Calculated properties

## As4GeHg2Si (I-4, #82), +2% uniaxial strain along [001]
DFT-PBEsol results
volume per atom: 24.6 Å³/atom

## MgTe (F-43m), -0.8% biaxial strain in the (001) plane
optB88-vdW results
volume per atom: 34.4 Å³/atom
experiment: unstrained MgTe (P63mc): volume 32.42 Å³/atom (diffraction)

## AlBN2 (P-4m2), at 2.5 GPa
PET-OMat-S (machine-learned potential) results
volume per atom: 8.1 Å³/atom

## AsB6P2Sb3 (P3m1, #156)
DFT-r2SCAN results
volume per atom: 15.2 Å³/atom

## γ-TiAl (P4/mmm), -1% uniaxial strain along [001]
DFT-PBEsol results
volume per atom: 15.7 Å³/atom

## Co3Ge (I4/mmm, #139)
CHGNet 0.3.0 (machine-learned potential) results
volume per atom: 11.2 Å³/atom

## 1T-hafnium disulfide (P-3m1, #164), +0.5% biaxial strain in the (0001) plane
HSE06+D3(BJ) results
volume per atom: 21.1 Å³/atom

## TiW (Fd-3m)
OFR2 results
volume per atom: 15.8 Å³/atom